Computed values

Compound; Space group; Case; lab value; Theory; Remark; Result
rhombohedral Co3Pt2Ni3; R-3m; -; -; MACE-MPA-0 (machine-learned potential); without LO-TO splitting; top optical phonon 218 cm⁻¹
AuSe2Br6; P-1; at 2 GPa; -; MS-B86bl; -; density of states within about 0.2 eV of the Fermi level 0.302 states/eV per atom
triclinic As5P3; P1; P1 order with 42% unlike pairs; -; PET-OMAD-S+D3(BJ) (machine-learned potential); -; energy of formation 0.05 eV per atom
CaSnC2O6; R-3; -; -; HSE06+BSE; -; median energy of the optical transitions 6.892 eV
tetragonal ZrTi2Si2; P4/mbm; -1% uniaxial strain along [001]; -; r2SCAN meta-GGA; -; "lattice constant a 6.951 Å; lattice constant c 3.357 Å; density 4.979 g/cm³; mean distance to the nearest neighbour 2.566 Å; shortest distance from Zr to its first shell of neighbours 2.758 Å; longest distance from Zr to its first shell of neighbours 3.357 Å"
Na3Eu3Sb2Bi; P-62m; -; -; GGA-PBEsol; -; "density 6.112 g/cm³; mean distance to the nearest neighbour 3.185 Å; lattice constant a 8.001 Å; lattice constant c 4.790 Å; mean distance from the Eu site to its 15 nearest neighbours 3.721 Å"
monoclinic Pd3PtNi6; Cm; Cm order with 36% unlike pairs; -; HSE06 hybrid DFT; -; computed band gap 0.00 eV
hexagonal TiMnIr6; P-6m2; -; -; GGA-PBEsol; -; "density of states within about 0.2 eV of the Fermi level 0.707 states/eV per atom; spin polarisation near the Fermi level 25.53 %; shear modulus (Hill average) 186.2 GPa; Young's modulus (Hill average) 462.5 GPa; elastic constant C11 584.5 GPa; elastic constant C12 169.3 GPa"
monoclinic AgNbO3; C2/m; -; -; GGA-PBEsol; doubtful; lattice constant b 8.378 Å
orthorhombic Y4IrSe3; Cmmm; -; -; AM05; -; density of states within about 0.2 eV of the Fermi level 0.657 states/eV per atom
monoclinic Nb2Co7; C2/m; -; -; PBEsol+SOC; -; "density of states within about 0.2 eV of the Fermi level 1.482 states/eV per atom; largest spin moment on one atom 0.936 μB; largest orbital moment on one atom, in size 0.052 μB"
trigonal AuAgF6; P-3; -; -; GGA-PBEsol; doubtful: two programs disagree under PBEsol; energy relative to the R-3 order 41.94 meV/atom
tetragonal Hg3Sn3S2Te4; P4mm; -; -; TASK; -; density of states within about 0.4 eV of the Fermi level 0.271 states/eV per atom
rhombohedral La2AlGaO6; R-3; -; -; GGA-PBEsol; -; volume 11.2 Å³ per atom
rhombohedral LaAlO3; -; -; volume 11.05 Å³/atom (diffraction); GGA-PBEsol; -; volume 10.8 Å³ per atom
rhombohedral Fe3Ni5; R-3m; at 2.5 GPa; -; GGA-PBEsol; -; "density of states within about 0.2 eV of the Fermi level 0.890 states/eV per atom; spin polarisation near the Fermi level -44.80 %; largest spin moment on one atom 2.454 μB"
tetragonal K2BaIrO4; I-4m2; -; -; r2SCAN meta-GGA; -; net moment 0.00 μB per atom
tetragonal Ni3Ir4; I4/mmm; -; -; LDA (VWN); -; density of states within about 0.2 eV of the Fermi level 1.381 states/eV per atom
monoclinic PNO2F6; C2/m; -1% biaxial strain in the (001) plane; -; B1WC; -; computed smallest direct gap 5.457 eV
cubic Cr3Sn; Pm-3n; -; -; DFT-LDA; without LO-TO splitting; top optical phonon 307 cm⁻¹
monoclinic Rb2AsSiH; P2_1/m; -; -; r2SCAN meta-GGA; -; "density 3.295 g/cm³; mean distance to the nearest neighbour 2.244 Å; lattice constant a 6.637 Å; lattice constant b 3.891 Å; lattice constant c 10.93 Å; β of the conventional cell 101.0 °"
tetragonal Sn2CrTe2F2; P-4m2; -; -; GGA-PBEsol; not the ground state; "density of states within about 0.4 eV of the Fermi level 0.538 states/eV per atom; largest spin moment on one atom 3.412 μB"
tetragonal Ti4MnAg3; P4/mmm; -; -; r2SCAN meta-GGA; -; "density of states within about 0.2 eV of the Fermi level 0.726 states/eV per atom; spin polarisation near the Fermi level 5.24 %; largest spin moment on one atom 1.005 μB"
monoclinic Hf3SnO2; C2/m; -; -; r2SCAN meta-GGA; -; density of states within about 0.4 eV of the Fermi level 0.353 states/eV per atom
Y4NiGa3; Imm2; -; -; GGA-PBEsol; -; density of states within about 0.2 eV of the Fermi level 0.877 states/eV per atom
orthorhombic Tb3ZrP4; Cmmm; -; -; GGA-PBEsol; -; energy of formation -1.60 eV per atom
cubic LiS; Fm-3m; -; -; BEEF-vdW; -; volume 16.0 Å³ per atom
rhombohedral CaMgPH; R-3m; -; -; MACE-MPA-0+D3(BJ) (machine-learned potential); -; volume 17.7 Å³ per atom
SbNO; Cc; -; -; r2SCAN meta-GGA; -; volume 20.1 Å³ per atom
tetragonal ScPt5P; P4/mmm; -; -; rMS-RPBEl; -; volume 15.4 Å³ per atom
MgLaPd2; R-3m; -; -; SCAN; -; volume 21.6 Å³ per atom
rhombohedral Hg3Zn2S5; R3m; +2% biaxial strain in the (11-20) plane; -; r2SCAN meta-GGA; -; volume 23.8 Å³ per atom